Calculated properties

compound; space group; case; experimental value; theory; result
TiPt₂Se₄Te₂; P-3m1; uniaxial strain ε = -1% along [11-20]; -; rVV10; magnetic moment 0.03 μB/atom
RbKLiTiOF₅; Imm2; -; -; HSE06 hybrid DFT; volume 13.8 Å³/atom
MgAuZn; Pm; -; -; PET-MAD-S 1.6 (machine-learned potential); volume 16.6 Å³/atom
hafnium chloronitride; R-3m; -; -; PET-MAD-S 1.6 (machine-learned potential); formation energy -2.15 eV/atom
Ta₈AlGaGe₂; P422; -; -; MS-B86bl; formation energy -0.28 eV/atom
Ti₂GeC MAX phase; P6₃/mmc; -; density = 5.68 g/cm³ (theoretical density from lattice parameters), a = 3.078 Å (powder); r2SCAN meta-GGA; "density 5.633 g/cm³; mean distance to the nearest neighbour 2.274 Å; lattice constant a 3.086 Å; lattice constant c 12.89 Å; mean distance from the Ti site to its 3 nearest neighbours 2.122 Å"
CrCo2GaC; P4/mmm; -; -; HSE06 hybrid DFT; magnetic moment 1.15 μB/atom
NiMoO3; R-3; +2% biaxial strain in the (0001) plane, other dimensions held; -; PBEsol+DMFT; "largest lasting moment of a d shell in the paramagnet 1.788 μB; largest instantaneous moment of a d shell 1.869 μB"
stannite Cu2HgGeS4; I-42m; -; volume = 19.84 Å³/atom (diffraction); AM05; volume 20.0 Å³/atom
Ca2SiSe2S2; Cc; -; -; r2SCAN meta-GGA; "hole mass (harmonic mean over directions) 1.171 m_e; highest zone-centre vibration of the computed cell 537.8 cm⁻¹; energy of mixing from Ca2SiS4 and Ca2SiSe4 in the Ama2 structure -7.64 meV/atom"
ScPtCuZn; F-43m; -; -; DFT (PBEsol); bulk modulus 140 GPa
HfTiZnIn; P4mm; -; -; DFT-LDA; volume 17.2 Å³/atom
Sr2Ca2Bi2S; I4/mmm; -; -; MN12-SX; computed band gap 1.57 eV
NbP2; C2/m; +2.4% uniaxial strain along [010]; -; DFT (PBEsol); lowest optical phonon at the zone centre (negative if imaginary) 160.8 cm⁻¹
Ti₃C₂As; P6₃/mmc; -; -; r2SCAN+D3(BJ); formation energy -1.09 eV/atom
HfZr₅Ga₃N₃; Cm; -; -; DFT (PBEsol); density of states within about 0.4 eV of the Fermi level 0.376 states/eV per atom